First-principles data

Crystal  Space group  Case  expt.  Method  Remark  Result
YbNiRhAs2 (ytterbium nickel rhodium arsenide)  P4/nmm, tetragonal  (100) face, ISPIN = 1  -  r2SCAN  -  work function 4.2 eV
BaThSc2PtGeN  P4/nmm  -  -  r2SCAN  -  volume 23 Å³/atom
Ta3BeB5 (tantalum beryllium boride)  P-62m, hexagonal  hydrogen at an interstitial site  -  r2SCAN  -  binding energy of one added H atom -1.74 eV; volume that one added H atom takes up 2.4 Å³; change of the cell's net moment with one H atom added 0.00 μB
Ti7Rh10Ga3  P4/mmm  -  -  r2SCAN  -  computed band gap 0.0 eV
Hf2WC3  C2/m  dilute Cu solute  -  r2SCAN  -  heat of solution of Cu 2.59 eV; heat of solution of Cu at saturation 2.59 eV; change of volume by one atom of Cu 9.1 Å³; excess of the heat at saturation over that from the element 0.00 eV
Rb3AuO  Pnma  -  Rb3AuO (Pm-3m): volume 33.29 Å³/atom (diffraction)  r2SCAN  -  volume 33 Å³/atom
As1 N1 V3  Cmcm, orthorhombic  -  -  r2SCAN  -  net moment 0.0 μB/atom
Fe2Co3Pd6Sn intermetallic  P4/mmm, tetragonal  -  -  r2SCAN  -  density 10.47 g/cm³; energy above competing phases 25 meV/atom; cohesive energy 4.52 eV/atom; states at Fermi level 0.54 per eV per atom
Fe1 Ga3 N3 O9 Zn8  P1, triclinic  -  -  r2SCAN  the magnetic order is undecided  largest atomic moment 3.40 μB
Hf2W3C5 (hafnium tungsten carbide)  P63/mmc, hexagonal  -  -  r2SCAN  -  volume 11 Å³/atom
La2Be31Si2 (lanthanum beryllium silicide)  P-6, hexagonal  -  -  r2SCAN  the magnetic order is undecided  net moment 0.0 μB/atom
CoHf3Te6 (cobalt hafnium telluride)  R-3, rhombohedral  -  -  r2SCAN  -  bulk modulus 46 GPa
ZrGa intermetallic  Cmcm, orthorhombic  (131) face  -  r2SCAN  -  surface energy 2.0 J/m2
As2 O6 Sr1  P-31m, trigonal  -  -  SCAN  -  volume 12 Å³/atom
RbYO2 (rubidium yttrium oxide)  R-3m, rhombohedral  (10-14) face  -  r2SCAN  -  surface energy 0.6 J/m2
(121) Al2 Cd1 P4 Si1 surface  I-4, tetragonal  -  -  r2SCAN+rVV10  -  surface energy 1.1 J/m2
Nb6O (niobium oxide)  Fddd, orthorhombic  (101) face  -  PBEsol  -  work function 3.9 eV
Y7ScO12 (yttrium scandium oxide)  R-3, rhombohedral  -  -  HSE06  -  computed least direct gap 5.93 eV; density 4.95 g/cm³; energy above competing phases 3 meV/atom
Th3As4 (thorium arsenide)  R-3m, rhombohedral  -  -  r2SCAN+rVV10  -  bulk modulus 73 GPa
SrPtTe  P213  -  -  HSE06  -  computed least direct gap 0.42 eV; computed band gap with spin-orbit coupling 0.31 eV
Ac1 Al1 Co1 La1 O6  R3, rhombohedral  ISPIN = 1  -  r2SCAN  -  volume 11 Å³/atom
LiZn2InS4 (lithium zinc indium sulfide)  I-4, tetragonal  (103) face  -  r2SCAN+rVV10  -  surface energy 0.8 J/m2
La2InGe2 (lanthanum indium germanide)  P4/mbm, tetragonal  (201) face  -  r2SCAN+rVV10  -  work function 3.4 eV
K3Mo4O12 (potassium molybdenum oxide)  R-3, rhombohedral  -  -  HSE06  -  largest atomic moment 1.59 μB; magnetisation 0.10 T
Ba23PbMo8O48 (barium lead molybdenum oxide)  P1, triclinic  -  -  r2SCANh  -  computed band gap 3.0 eV
Cs1 H3 S1 Se1  Cm, monoclinic  -  -  a learned potential, harmonic, on a structure that the potential relaxed and DFT didn't  -  lowest optical phonon at Γ (negative if imaginary) by a learned potential 61 cm⁻¹; highest phonon at Γ without the LO shift by a learned potential 2452 cm⁻¹; lowest phonon among the waves that double the cell (negative if imaginary) by a learned potential 10 cm⁻¹; most imaginary phonon (negative, or 0 if there is none) by a learned potential 0 cm⁻¹; top of the phonon spectrum by a learned potential 2471 cm⁻¹; mean phonon frequency by a learned potential 611 cm⁻¹
chromium diboride  R-3m, rhombohedral  -  CrB2 (P6/mmm): density 5.22 g/cm³ (pycnometry)  r2SCAN  -  density 4.86 g/cm³; energy above competing phases 118 meV/atom; cohesive energy 5.52 eV/atom; states at Fermi level 0.12 per eV per atom
Zn2Ga2S5 (zinc gallium sulfide)  P1, triclinic  -  -  r2SCAN  -  density 3.81 g/cm³; cohesive energy 3.47 eV/atom
Ag5 Cs10 Mn1 Ta4 Te20  Fdd2, orthorhombic  neutral silver vacancy defect  -  r2SCAN+rVV10  -  change of the net moment by a vacancy -1 μB
Al5 C3 N1  P63mc, hexagonal  -  -  r2SCAN  -  bulk modulus 176 GPa
ilmenite-type zinc metasilicate  -  -  ZnSiO3 (phase not stated): formation enthalpy -1260 kJ/mol, or -2.612 eV/atom (298 K)  HSE06+D3  -  energy of formation -2.3 eV/atom
Mg2PI  P-3m1  S on P's site  -  the study of a defect in HSE06 (with r2SCAN+rVV10's lattice and size correction)  -  defect's donor level by HSE06, below the conduction-band bottom 0.24 eV; defect's acceptor level by HSE06, above the valence-band top 2.74 eV; defect's deepest level by HSE06, from the nearer band edge 0.24 eV